DFT-r2SCAN run on NaCl-type lanthanum phosphide finished: atomic volume = 28.0 Å³ per atom [expt.: volume 27.18 Å³/atom (diffraction)]
MACE-MPA-0 (machine-learned potential) run on MnNbO4 (#65) (remark: not the ground state) finished: polycrystalline shear modulus in the Voigt-Reuss-Hill approximation = 66.15 GPa, Hill-averaged Young's modulus = 174.0 GPa, polycrystalline Poisson's ratio ν (Hill average) = 0.316, polycrystalline longitudinal sound velocity = 7.058 km s⁻¹, transverse elastic wave velocity in the polycrystal = 3.664 km s⁻¹, Debye temperature ΘD from the average sound velocity = 534.8 K
LDA (VWN) run on BN (boron nitride) (#187), +3% isotropic strain within the (0001) plane (remark: doubtful) finished: mh* (harmonic average over directions) = 0.923 m0
DFT-PBEsol run on ordered Ge0.25Si0.75O2 (#12), -2.4% isotropic strain within the (001) plane (remark: without LO-TO splitting) finished: highest Γ-point phonon frequency = 919 cm⁻¹
DFT-r2SCAN run on SrPb2TeO6 (Fm-3m) finished: E_f = -1.65 eV atom⁻¹
optB88-vdW run on HgZnSn2O6 (#146), (0001) plane strained biaxially by +2.4%, remaining dimensions unchanged (remark: doubtful: the gap is so narrow that the bands may be inverted) finished: mh* (harmonic average over directions) = 3.176 m0
PBE+U run on Mg3Tm (#221) finished: atomic volume = 26.8 Å³ per atom
PET-MAD-S 1.6 (machine-learned potential) run on In4GaSb5 (R3m) finished: atomic volume = 33.8 Å³ per atom
PBEsol+D3(BJ) run on rock-salt cesium bromide (#225), -3% isotropic strain within the (001) plane finished: atomic volume = 41.2 Å³ per atom
DFT-PBEsol run on CaPbHf2O6 (#123) finished: atomic volume = 13.6 Å³ per atom
vdW-DF-C09 run on YHf2Zr (#187) (remark: without LO-TO splitting) finished: highest Γ-point phonon frequency = 159 cm⁻¹
DFT-PBEsol run on NaGeNO (#29), strained +3% in shear between [001] and [010] finished: mean distance to the closest neighbouring atom = 1.913 Å, first-shell Ge bond distance (max.) = 1.877 Å
PET-MAD-S 1.6+D3(BJ) (machine-learned potential) run on Hf3ZrSe5Te3 (#6) finished: atomic volume = 27.1 Å³ per atom
DFT (LDA) run on Sn2PtS5Se (#156) finished: electron effective mass = 0.37 m0
rSCAN run on PtSn4 (#68), -2.4% isotropic strain within the (001) plane finished: calculated band gap = 0.00 eV [expt.: unstrained PtSn4 (orthorhombic PtSn4 type, Ccce): band gap 0 eV (metallic, no gap)]
DFT-PBEsol run on half-Heusler ScAuSn (#216), ε_[001] = +1.5%, uniaxial finished: atomic volume = 22.3 Å³ per atom [expt.: unstrained ScAuSn (F-43m): volume 22.04 Å³/atom (diffraction)]
DFT (LDA) run on ordered InTe0.5Se0.5 (#160) finished: B0 = 28 GPa
LAK run on InGaAl3As5 (#44) finished: calculated direct band gap = 1.835 eV
revPBE run on TiTa (#65), ε_[100] = -0.8%, uniaxial finished: atomic volume = 17.9 Å³ per atom
PBE+U run on LaSbV2O8 (#119) finished: net magnetization = 0.00 μ_B/atom
DFT (LDA) run on rock-salt tin selenide finished: B0 = 59 GPa [expt.: SnSe (Pnma): bulk modulus 31 GPa (isothermal)]
rev-vdW-DF2 run on Si5C3 (#6), ε_[100] = +2%, uniaxial finished: D(E) averaged from about 0.2 eV below to about 0.2 eV above EF = 0.133 states/eV per atom, E(ε) − E(0) = 4.637 meV atom⁻¹, uniaxial stress (tension positive) = 5.665 GPa
LAK run on LuTaO4 (lutetium tantalate) (#115) finished: E_f = -3.40 eV atom⁻¹
DFT-PBE run on Co2Ni2GeSi3 (Pm) finished: lattice parameter a = 5.262 Å, length of lattice vector b = 3.209 Å, c-axis length = 5.884 Å, volumetric mass density = 6.553 g/cm3, mean distance to the closest neighbouring atom = 2.297 Å, interaxial angle β in the conventional cell = 90.34 degrees